Compound  Symmetry  System  Theory  Result  measured
hcp gold  P6₃/mmc  -  BLYP  mean Fermi velocity ⟨vF⟩ 13.47 10⁵ m/s; isotropic shear modulus μ (Hill approximation) 21.68 GPa; Young's modulus E in the Hill approximation 61.23 GPa; C11 143.4 GPa; C12 110.3 GPa; C13 92.16 GPa  Au (Fm-3m): Young's modulus = 79 GPa; Au (fcc, Fm-3m): shear modulus = 28 GPa (polycrystal)
simple cubic antimony  -  at 4 gigapascals  LDA  mean Fermi velocity ⟨vF⟩ 16.59 10⁵ m/s  -